{"formula": "SrHe2TiF6", "sg": "Fm-3m", "case": "at the lattice parameters of CaHe2TiF6", "xc": "HLE16", "mean electronic relative permittivity": 1.998, "long-wavelength refractive index (mean over directions)": 1.413, "birefringence (extraordinary less ordinary index)": 0.000}
{"formula": "Pb4C3Ge", "sg": "I-42m", "xc": "TPSS", "density of states within about 0.2 eV of the Fermi level [states/eV per atom]": 0.101}
{"formula": "titanium vanadium silicide (Ti3VSi4)", "sg": "Pmmm", "xc": "r²SCAN", "computed band gap [eV]": 0.0}
{"formula": "Sc2RuNi", "sg": "P4/mmm", "xc": "PBEsol", "elastic constant C13 [GPa]": 82.81, "elastic constant C33 [GPa]": 239.9, "elastic constant C44 [GPa]": 53.08, "Poisson's ratio (Hill average)": 0.296, "longitudinal speed of sound in a polycrystal [km/s]": 5.807, "transverse speed of sound in a polycrystal [km/s]": 3.126}
{"formula": "intermetallic RuIrGa2", "sg": "Fm-3m", "xc": "LDA", "density of states within about 0.2 eV of the Fermi level [states/eV per atom]": 0.330}
{"formula": "manganese sulfide (MnS)", "sg": "I-4m2", "xc": "r²SCAN", "volume [Å³ per atom]": 21, "experiment": "MnS (F-43m): volume 21.95 Å³/atom (diffraction)"}
{"formula": "CsSbCl6", "sg": "R-3", "xc": "r²SCAN", "remark": "without LO-TO splitting", "top optical phonon [cm⁻¹]": 323}
{"formula": "intermetallic Zr2CrAu", "sg": "Fm-3m", "xc": "PBEsol", "elastic constant C44 [GPa]": 43.72, "Poisson's ratio (Hill average)": 0.390, "longitudinal speed of sound in a polycrystal [km/s]": 4.499, "transverse speed of sound in a polycrystal [km/s]": 1.913, "elastic Debye temperature [K]": 246.6}
{"formula": "zincite (ZnO)", "case": "-0.75% (10-10) biaxial strain", "xc": "DD-r2SCANH", "computed smallest direct gap [eV]": 3.351, "experiment": "unstrained ZnO (P63mc): band gap 3.4 eV"}
{"formula": "InGeTe2", "sg": "R-3m", "xc": "MACE-MPA-0 (machine-learned potential)", "energy of formation [eV per atom]": -0.2}
{"formula": "barium ruthenium carbide (BaRu2C2)", "sg": "I4/mmm", "xc": "PBEsol", "bulk modulus [GPa]": 116}
{"formula": "molybdenum ruthenium germanide (MoRu3Ge2)", "sg": "P4/mmm", "xc": "HSE12s", "computed band gap [eV]": 0.0}